Compound  Symmetry  Case  measured  Theory  Remark  Computed optical bandgap [eV]
monoclinic Cu₂O₂Pb  C2/c  geometry: r2SCAN  band gap 1.7 eV (powder, optical measurement)  r2SCAN with independent particles and HSE06's gap, where absorption reaches 1 per μm  by direct transitions alone, 0.81 eV above the indirect gap  2.40